Simulation summary

With r2SCAN+rVV10, we obtain for NaGeBiTe3 [#156] a calculated energy band gap of 1.18 eV. Calculations on Pd3In [Fmmm] with DFT-r2SCAN yield a Debye temperature (elastic) of 277.9 K. With mBEEF, we obtain for arsenic replacing aluminum in NiAs-type AlP (substituted fraction x = 1/18) a N(E) within ~0.4 eV of EF of 0.139 states/eV per atom. With r2SCAN+D4, we obtain for a 2D sheet of AsP [#11] (4L) a calculated minimum direct band gap of 0.644 eV. In experiments on bulk P0.5As0.5 (alloy, Cmce), the band gap is 0.26 eV (absorption edge from polarised infrared reflection). Calculations on nickel replacing zinc in chalcopyrite ZnGeAs2 (10% Ni-doped) with LC-ωPBE (remark: doubtful: a hybrid seldom loses a moment, so this one has probably kept a false state from its start) yield a calculated largest spacing between adjacent energy levels near the Fermi level of 3.736 eV, a calculated HOMO-LUMO gap of 3.736 eV, a total spin moment ms of the cell of 0.002 μ_B and a largest single-site spin moment (m_max) of 0.195 μ_B. When undoped ZnGeAs2 (chalcopyrite, I-42d) is measured, the band gap is 1.15 eV (300 K). With DFT-HSE06, we obtain for silicon replacing aluminum in Nb2CuAl3 [#166] (substituted fraction x = 1/12) a calculated HOMO-LUMO gap of 0.000 eV. Calculations on lithium replacing aluminum (11-fold site) in δ-Pd2Al3 (substituted fraction x = 1/18) with DFT-HSE06 (remark: doubtful) yield an energy of substitution of 0.93 eV. Calculations on MgNi2In [P4/mmm] with DFT-PBEsol yield a N(E) within ~0.4 eV of EF of 0.554 states/eV per atom. With DFT-PBEsol, we obtain for Ba2Ag [#139] a mean atomic volume of 40.2 Å³ per atom. With rev-vdW-DF2, we obtain for the (010) face of RbHg2InTe4 [#23] (13.2-Å-thick slab) (remark: doubtful: it includes the strain energy of another functional's geometry) a γ_surf of 0.19 J/m2. Calculations on Ca3MgAg2 [#123] with DFT-PBEsol (remark: without LO-TO splitting) yield a highest Γ-point phonon frequency of 201 cm^-1. Calculations on Rh4BiP3S4 [#146] with DFT (LDA) (remark: doubtful: it includes the strain energy of another functional's geometry) yield a mixing enthalpy with respect to P213 RhBiS and P213 RhPS of 87.42 meV atom⁻¹. With DFT-PBEsol, we obtain for YFe2BSi [#107] (remark: doubtful: it relaxed to a cell whose proportions differ from the given one's by over 8%; without LO-TO splitting) a highest Γ-point phonon frequency of 516 cm^-1. With MS-B86bl, we obtain for a 2D sheet of ordered CrSeCl0.5I0.5 [#25] (1 ML) a calculated energy band gap of 0.53 eV. With LDA+U, we obtain for SrMgCuF8 [Cm] a calculated energy band gap of 0.39 eV. With AM05, we obtain for the (11-20) face of Ca2AsI [#166] (8.7-Å-thick slab) a conduction band minimum below the vacuum level of 1.91 eV. Calculations on cobalt replacing nickel in SrNiCu2Ga4 [#166] (substituted fraction x = 1/4) with DFT-r2SCAN yield a unit-cell parameter a of 4.112 Å, a unit cell dimension c of 28.05 Å, a ⟨d⟩ from the doped site to its 8 NNs of 2.515 Å and a per-atom volume change ΔV/V0 of -0.117 %. With AM05, we obtain for Co2GaSn3 [#42] a calculated energy band gap of 0.00 eV. Calculations on a neutral sulfur vacancy defect (site 2 of 2) in NiAgS4 [#13] (cell size N_atoms = 24) with DFT-HSE06 yield a N(E) within ~0.4 eV of EF of 0.304 states/eV per atom. Calculations on the (100) surface of SrCuGaN [P4/nmm] (15.0 Å film) with rev-vdW-DF2 yield a N(E) within ~0.2 eV of EF of 0.328 states/eV per atom. With DFT-HSE06, we obtain for a (10-10) film of Sc3Ga (about 11 Å thick, with Ti for the outermost Sc) a calculated energy band gap of 0.00 eV. With DFT-HSE06, we obtain for BaAgF5 [P-1] a calculated energy band gap of 3.62 eV. Calculations on a thin film exposing the (001) face of CeTeCl (with a thickness of about 8 Å) with DFT (LDA) yield a largest single-site spin moment (m_max) of 0.955 μ_B. With MS1, we obtain for a 2D sheet of MgVI4 [#10] (2L) a magnetic moment per atom of 0.50 μ_B/atom. With DFT-PBEsol, we obtain for iridium replacing cobalt (next to 6 Co, 3 Cu and 3 Ni) in Co4NiCu2 [#160] (6.25% Ir-doped) a N(E) within ~0.4 eV of EF of 1.028 states/eV per atom, a spin polarisation near the Fermi level of -56.66 %, a total spin moment ms of the cell of 26.45 μ_B and a largest single-site spin moment (m_max) of 1.674 μ_B. Calculations on lead replacing silver in Ag2CdSiS4 [#31] (substituted fraction x = 1/8) with DFT-r2SCAN yield a unit-cell parameter a of 7.586 Å, a lattice constant b of 7.203 Å, a unit cell dimension c of 6.675 Å, a ⟨d⟩ from the doped site to its 4 NNs of 2.902 Å and a per-atom volume change ΔV/V0 of 2.461 %. With DFT-r2SCAN, we obtain for rhenium replacing tantalum in wolframite-type ScTaO4 [#13] (substituted fraction x = 1/4) an energy of substitution of 5.93 eV. Calculations on Ca substituting for Ba in Ba2LaNbO6 [C2/m] (1 in 6) with DFT-PBEsol yield an energy of substitution of 0.36 eV. With DFT-r2SCAN, we obtain for ZrTa2Ru4Ga [#12] a unit-cell parameter a of 7.658 Å, a lattice constant b of 4.421 Å, a unit cell dimension c of 7.756 Å, a crystallographic density Dx of 12.42 g/cm³, an average nearest-neighbor distance ⟨dNN⟩ of 2.663 Å and an avg. distance from Zr to its 8 NNs of 2.741 Å. Calculations on HgGaTeI [#156] with HSEsol yield a calculated energy band gap of 1.46 eV. Calculations on a neutral silicon vacancy defect (site 3 of 4) in ordered Sn0.0625Si0.4375Ge0.5 [#111] (32-site supercell, all Δμ = 0 relative to the elemental phases) with PET-OMat-S (machine-learned potential) yield a formation energy E_f of 1.98 eV. With DFT-HSE06, we obtain for the (110) face of Hf2RhAu3 [#99] (7.4-Å-thick slab) a work function φ of 4.55 eV.